When K3Re2OBr10 (I4/mmm) is calculated with MACE-MPA-0 (machine-learned potential), the ΔHf is -1.15 eV atom⁻¹. We ran r²SCAN on tetragonal copper(I) sulfide (-0.5% strain applied along the [110] axis) and found that its lowest optical-branch frequency at the BZ center (negative for an imaginary mode) is 50.99 cm^-1. When niobium dioxide (NbO2) (C2/m) is calculated with GGA-PBE, the near-Fermi-level density of states (DOS, window half-width ≈ 0.4 eV) is 0.310 states/eV per atom. When YScAlN3 (Imm2) (at 8 GPa) is calculated with GGA-PBE (remark: doubtful), the effective mass of electrons is 0.28 m₀. In experiments on CaSi2 (C12, R-3m), the formation enthalpy is -151 kJ/mol (298 K). We ran r²SCAN on 3R-CaSi2 (R-3m) (started as R-3m (form 1)) and found that its ΔHf is -0.42 eV atom⁻¹. Experiment gives unstrained SiO2 (P6222) a volume of 13.23 Å³/atom (diffraction). When high quartz (silica) (-1.2% equibiaxial strain in (0001)) is calculated with PET-OMAD-S (machine-learned potential), the average volume per atom is 13.7 Å3/atom. We ran GGA-PBEsol on ZnCNi3 (Pm-3m) (on the lattice of MgCNi3) and found that its lowest optical-branch frequency at the BZ center (negative for an imaginary mode) is 140.3 cm^-1. We ran GGA-PBEsol on BaNi2GeAs (Cm) and found that its density is 6.835 g/cm^3 and its average nearest-neighbor distance ⟨dNN⟩ is 2.518 Å. When ordered ZnSe0.5Te0.5 (P3m1) is calculated with WC, the average volume per atom is 25.1 Å3/atom. When Ga3AlN4 (P3m1) is calculated with MACE-MPA-0 (machine-learned potential), the c44 is 85.57 GPa, the Poisson's ratio from the Hill-averaged bulk and shear moduli is 0.237, the HV (empirical estimate) is 15.46 GPa, the polycrystalline longitudinal elastic wave velocity vl is 7.485 km s⁻¹, the vt (polycrystal) is 4.395 km s⁻¹ and the Debye characteristic temperature from elastic data is 643.7 K. We ran PBE+U on Gd4NiGa12 (Im-3m) and found that its average volume per atom is 19.0 Å3/atom. We ran PET-OMat-S (machine-learned potential) on TiTaNbN3 (Imm2) and found that its ΔHf is -1.24 eV atom⁻¹.